First-principles data

When ZrCoSb (F-43m) is measured, the bulk modulus is 135 GPa. We ran OFR2 on half-Heusler ZrCoSb (F-43m) and found that its bulk modulus is 147 GPa. When CuSe3Br (Pmna) is calculated with r2SCAN+D4, Reuss's bound, as under hydrostatic pressure, the bulk modulus is 17 GPa. Measurements on AlSb (F-43m) find a bulk modulus of 57.3 GPa (4-coordinated). We ran vdW-DF3-opt2 on cubic AlSb (F-43m) and found that its bulk modulus is 52 GPa. When NaSi3BO8 (P-1) is measured, the bulk modulus is 68.7 GPa (triclinic feldspar, B ordered in T1o, high-pressure powder X-ray diffraction). We ran r2SCAN0 on reedmergnerite (NaSi3BO8) and found that its bulk modulus is 78 GPa. When Tl3AsSe3 (R3m) is calculated with RPBE, Reuss's bound, as under hydrostatic pressure (remark: it relaxed far from the starting structure), the bulk modulus is 2 GPa. When monoclinic CsH2PO4 (P21/m) is calculated with r²SCAN, the bulk modulus is 24 GPa. We ran PET-OMat, Reuss's bound at 300 K, on a structure that the potential relaxed and DFT didn't on cubic Cs2KMnF6 and found that its bulk modulus is 26 GPa. Experiment gives NiS2 (Pa-3) a bulk modulus of 109 GPa (vaesite, isothermal, linear P-V fit to 4 GPa, static compression). We ran B3LYP on pyrite-type NiS2 (Pa-3) and found that its bulk modulus is 77 GPa. In the lab, Ta4AlC3 (P63/mmc) shows a bulk modulus of 261 GPa (powder, anvil cell compression). When Ta4AlC3 MAX phase is calculated with SCAN, the bulk modulus is 254 GPa. When LiBr (Fm-3m) is measured, the bulk modulus is 23.8 GPa. We ran BEEF-vdW on rock-salt LiBr (Fm-3m) and found that its bulk modulus is 27 GPa. We ran BLYP on antigorite (Mg48Si34O85(OH)62) and found that its bulk modulus is 55 GPa. Experimentally, CuZn (Pm-3m) has a bulk modulus of 116.2 GPa (from measured elastic constants). We ran DFT-LDA on B2 CuZn and found that its bulk modulus is 156 GPa. We ran r2SCAN+D3 on Ni31Si12 (P321) and found that its bulk modulus is 233 GPa. When Cr (Im-3m) is measured, the bulk modulus is 160.2 GPa. We ran r2SCAN+D4 on Cr (Im-3m) and found that its bulk modulus is 111 GPa. We ran PBE+U on orthorhombic CrAs and found that its bulk modulus is 84 GPa. Experiment gives Cs2CuCl4 (Pnma) a bulk modulus of 15 GPa. We ran r2SCAN+U+rVV10 on orthorhombic Cs2CuCl4 (Pnma) and found that its bulk modulus is 17 GPa. As measured, PbSe (Fm-3m) has a bulk modulus of 47.7 GPa (cubic, from single-crystal elastic constants). When rock-salt PbSe is calculated with PET-OMat, Reuss's bound at 300 K, on a structure that the potential relaxed and DFT didn't, the bulk modulus is 43 GPa. In experiments on Ru (P63/mmc), the bulk modulus is 321 GPa. We ran rev-vdW-DF2 on hcp Ru (P63/mmc) and found that its bulk modulus is 328 GPa. Measurements on CsBr (Pm-3m) find a bulk modulus of 15.6 GPa (cubic, single crystal, 298 K, from single-crystal elastic constants). When CsCl-type CsBr (Pm-3m) is calculated with r2SCAN+rVV10, the bulk modulus is 18 GPa. We ran revPBE on D024 TiNi3 and found that its bulk modulus is 181 GPa. In the lab, CaO (Fm-3m) shows a bulk modulus of 112 GPa (300 K, adiabatic). When B1 CaO is calculated with PET-OMat, Reuss's bound at 300 K, on a structure that the potential relaxed and DFT didn't, the bulk modulus is 100 GPa. We ran optB86b-vdW on orthorhombic RbTiO(PO4) (Pna21) and found that its bulk modulus is 86 GPa. As measured, Fe3P (I-4) has a bulk modulus of 159 GPa (tetragonal schreibersite, powder, 300 K, synchrotron X-ray diffraction in diamond anvil cell). When schreibersite (Fe3P) is calculated with GGA-PBEsol, the bulk modulus is 210 GPa. Measurements on YNi2B2C (I4/mmm) find a bulk modulus of 201.6 GPa (single crystal, 77 K, from ultrasonic single-crystal elastic constants). We ran r2SCAN0 on tetragonal YNi2B2C (I4/mmm) and found that its bulk modulus is 201 GPa. Measurements on W (Im-3m) find a bulk modulus of 308 GPa (bcc). We ran PBEsol, Reuss's bound at 300 K, on the crystal relaxed again in that on bcc W and found that its bulk modulus is 319 GPa. Experiment gives FeSiO3 (Pbca) a bulk modulus of 100 GPa (orthoferrosilite). We ran r²SCAN on FeSiO3 orthopyroxene and found that its bulk modulus is 87 GPa. Experiment gives MgCO3 (R-3c) a bulk modulus of 117 GPa. When magnesite (MgCO3) is calculated with vdW-DF3-opt2, Reuss's bound, as under hydrostatic pressure, the bulk modulus is 108 GPa. Experimentally, BaMgF4 (Cmc21) has a bulk modulus of 60.65 GPa (orthorhombic, 293 K, adiabatic, Hill average of single-crystal constants, ultrasonic pulse). We ran r2SCAN+rVV10 on BaMgF4 (Cmc21) and found that its bulk modulus is 61 GPa. We ran PBE0, Reuss's bound, as under hydrostatic pressure on delafossite PdCrO2 and found that its bulk modulus is 182 GPa. When CoP3 (Im-3) is measured, the bulk modulus is 152 GPa (skutterudite). When CoP3 skutterudite is calculated with vdW-DF-cx, the bulk modulus is 160 GPa. In the lab, Bi12SiO20 (I23) shows a bulk modulus of 63 GPa (powder, synchrotron X-ray diffraction under pressure). When sillenite-type Bi12SiO20 is calculated with revTPSS, the bulk modulus is 62 GPa. In experiments on NaMgF3 (Pnma), the bulk modulus is 75.7 GPa (orthorhombic perovskite, 298 K, adiabatic, isotropic average). When neighborite (NaMgF3) is calculated with vdW-DF2, the bulk modulus is 72 GPa.